Calculated properties

α-Al₂O₃ (R3̄c), Ga_Al defect, 1 in 16; PBEsol; calculated largest gap near EF 5.355 eV; calculated gap between the highest occupied and lowest unoccupied levels 5.355 eV; vs experiment: undoped Al2O3 (α (sapphire), R-3c): band gap 8.8 eV
β-Si₃N₄, C_N defect (site 1 of 2), 1 in 16; PBE0 (remark: doubtful); calculated largest gap near EF 2.572 eV; vs experiment: undoped Si3N4 (amorphous): band gap 5.0 eV (298 K)
Al₃V₃N₈ (Pm), Va_N[0] defect (site 8 of 8), 28-atom cell; LDA; calculated largest gap near EF 0.769 eV; calculated gap between the highest occupied and lowest unoccupied levels 0.000 eV
Sn2Si3Ge5 (C2), C substituting for Ge (site 2 of 3), 10% C; HSEsol; calculated largest gap near EF 0.662 eV; calculated gap between the highest occupied and lowest unoccupied levels 0.662 eV
CrO₃ (Ama2), Mo_Cr defect, 1 in 8; r²SCAN0; calculated largest gap near EF 4.244 eV; calculated gap between the highest occupied and lowest unoccupied levels 4.244 eV; vs experiment: undoped CrO3 (Ama2): band gap 2.0 eV
HfTiZr₂O₈ (Fmm2), Nb_Zr defect, 1 in 4; LAK; calculated largest gap near EF 3.216 eV; calculated gap between the highest occupied and lowest unoccupied levels 0.294 eV
ordered Sc₀.₇₅Al₀.₂₅N (Pmmm), under +0.75% of biaxial strain in the (100) plane ({110} on the underlying cubic axes); HSE06; calculated largest gap near EF 1.363 eV; calculated gap between the highest occupied and lowest unoccupied levels 1.363 eV
Li₂PtH₄ (I4/mmm), v_Li[0] defect, 28-atom cell; LAK; calculated largest gap near EF 2.221 eV; calculated gap between the highest occupied and lowest unoccupied levels 0.000 eV
HfZrSi₂O₈ (I4̄m2), Oᵢ[0] defect, 36-atom cell; HSE06@PBE; calculated largest gap near EF 6.204 eV; calculated gap between the highest occupied and lowest unoccupied levels 6.204 eV
alpha-cristobalite SiO2 (P41212), neutral Si vacancy, 24-atom cell; B3LYP; calculated largest gap near EF 3.853 eV; calculated gap between the highest occupied and lowest unoccupied levels 2.134 eV; total spin magnetic moment of the cell 4 μB; maximum spin magnetic moment on a single atom 0.828 μB; vs experiment: undoped SiO2 (quartz, P3121): band gap 9.0 eV (approximate)
GeBi₂Te₄, I_Te defect (3-fold site) in a sheet, 1 in 16; PBE; calculated largest gap near EF 0.905 eV; calculated gap between the highest occupied and lowest unoccupied levels 0.000 eV
ordered In₀.₇₅Al₀.₂₅P (P4̄m2), Oᵢ[0] defect, 32-atom cell; HSE06@PBE; calculated largest gap near EF 1.862 eV; calculated gap between the highest occupied and lowest unoccupied levels 1.862 eV; vs experiment: In0.75Al0.25P (alloy, P63mc): band gap 2.05 eV (nanostructure, 300 K, cathodoluminescence)
Al₂AsPO₈ (P222), v_O[0] defect (next to 1 Al and 1 As), 24-atom cell; HSE06@PBE; calculated largest gap near EF 5.504 eV; calculated gap between the highest occupied and lowest unoccupied levels 5.504 eV
4H-ZnS (P6₃mc), Sᵢ[0] defect, 32-atom cell; HSE06; calculated largest gap near EF 2.525 eV; calculated gap between the highest occupied and lowest unoccupied levels 2.525 eV; vs experiment: undoped ZnS (4H, P63mc): band gap 3.85 eV
W3MoS7Se (P3m1); r²SCAN+D3(BJ); calculated largest gap near EF 0.924 eV; calculated gap between the highest occupied and lowest unoccupied levels 0.924 eV
Mg4ZnO5 (I4/m); PBEsol; calculated largest gap near EF 3.240 eV; calculated gap between the highest occupied and lowest unoccupied levels 3.240 eV